r2SCAN meta-GGA run on Nb4Pt2In5 in P2/m, #10 finished: volume = 19 Å³ per atom
LDA (VWN) run on Au3Ni4 in C2/m, #12, spins ferromagnetic finished: density of states within about 0.4 eV of the Fermi level = 1.558 states/eV per atom, spin polarisation near the Fermi level = -40.83 %, largest spin moment on one atom = 0.453 μB
r2SCAN meta-GGA run on ordered Si0.5Ge0.5 in I-4m2, #119, on the lattice of SiSn finished: density of states within about 0.2 eV of the Fermi level = 0.432 states/eV per atom, mean Fermi velocity = 11.88 10⁵ m/s
HSE06 hybrid DFT run on ordered Cd0.25Mg0.75S in I-42m, #121 finished: density = 2.793 g/cm³, mean distance to the nearest neighbour = 2.460 Å, lattice constant a = 5.714 Å, lattice constant c = 11.42 Å, mean distance from the Mg site to its 4 nearest neighbours = 2.450 Å
HSE12 run on Cs2NiRhS4 in P2/c, #13, -1% uniaxial strain along [010] finished: largest spin moment on one atom = 1.402 μB
DFT (PBEsol) run on gadolinium orthoniobate (GdNbO4) in C2/c, #15 finished: volume = 12 Å³ per atom
DFT (PBEsol) run on Cr5Fe in Cmmm finished: net magnetic moment = 0.3 μB per atom
HSE12 run on HfCuGa2 in Cmcm, #63 finished: volume = 16 Å³ per atom
PET-MAD-S 1.6 (machine-learned potential) run on ScIn3S6 in R32, #155, R32 order with 50% unlike pairs finished: bulk modulus = 81 GPa
TASK run on ZnBr3 in C2, #5 finished: theoretical band gap = 2.9 eV
SCAN+rVV10 run on FeAsP in P2/m finished: hole mass (harmonic mean over directions) = 0.494 m_e
PBEsol+DMFT run on Co2Ni9As in P4/mmm, -1.6% biaxial strain in the (001) plane finished: theoretical band gap = 0.0 eV
rSCAN run on Cs3H2F in Cmcm, #63 (remark: doubtful: it includes the strain energy of another functional's geometry) finished: energy relative to the I4/mmm order = -1.951 meV/atom
r2SCAN meta-GGA run on LiSc2BiO6 in R3, #146, -1.5% biaxial strain in the (0001) plane (remark: doubtful) finished: hole mass (harmonic mean over directions) = 1.922 m_e
OFR2 run on TaCo2 in Fd-3m, #227 finished: volume = 12 Å³ per atom [measured: volume 12.59 Å³/atom (diffraction)]
vdW-DF-C09 run on wolframite-type scandium orthotantalate, +2.4% uniaxial strain along [010], other dimensions held (remark: doubtful) finished: mean electron effective mass = 2.19 electron masses